First-principles data

rigid-ion Morse (force field) run on 9R-barium germanate (remark: without LO-TO splitting) finished: ω_max(Γ) = 882 cm⁻¹
PET-OMat-S (machine-learned potential) run on rutile-type palladium(II) fluoride (remark: without LO-TO splitting) finished: ω_max(Γ) = 355 cm⁻¹
MACE-MPA-0+D3(BJ) (machine-learned potential) run on SnZrMg2O6 (No. 87) (remark: without LO-TO splitting) finished: ω_max(Γ) = 885 cm⁻¹
vdW-DF-cx run on RuAgCuIn (Pmmm) (remark: without LO-TO splitting) finished: ω_max(Γ) = 234 cm⁻¹
PET-MAD-S 1.6 (machine-learned potential) run on CsCl-type AgLa (Pm-3m), +2% biaxial strain in the (001) plane, other dimensions held (remark: without LO-TO splitting) finished: ω_max(Γ) = 81 cm⁻¹
DFT (r2SCAN) run on lithium iodide (No. 225), at 1 gigapascals (remark: without LO-TO splitting) finished: ω_max(Γ) = 158 cm⁻¹ [measured: LiI (Fm-3m): highest zone-centre phonon = 144 cm⁻¹ (film, far-infrared transmission)]
MACE-MPA-0+D3(BJ) (machine-learned potential) run on zinc metatitanate (No. 12) (remark: without LO-TO splitting) finished: ω_max(Γ) = 720 cm⁻¹
MACE-MPA-0 (machine-learned potential) run on Nb2LiKO6 (No. 146) (remark: without LO-TO splitting) finished: ω_max(Γ) = 748 cm⁻¹